Simulation summary

compound  symmetry  measured  method  mean atomic volume [Å³ per atom]
Gd3CuO6  P-1  -  PBEsol  13.1
Nb5Se2  I4/mmm, tetragonal  -  r2SCAN+rVV10  18.9
BaTaO3  Pm-3m  -  r2SCANh  13.6
LaNb3O9  C2/m, monoclinic  -  HSE06  14.0
ScCrC2  P63/mmc, hexagonal  -  r2SCAN  10.4
Fe6Ga2Al  C2/m, monoclinic  -  r2SCAN  12.5
perovskite LaTiO3  Pnma, orthorhombic  volume 12.52 Å³/atom (diffraction)  r2SCAN  12.4
Cu2CdSnTe3S  Cm  -  r2SCAN  27.8
Nb8Os  I4/mmm, tetragonal  -  r2SCAN  17.5
RbNa2HoI6  C2, monoclinic  -  r2SCAN+rVV10  44.1
Sc2Tc3Si4  P21/c, monoclinic  -  r2SCAN  14.9
Li2HfWO6  R3, rhombohedral  -  PBEsol  10.6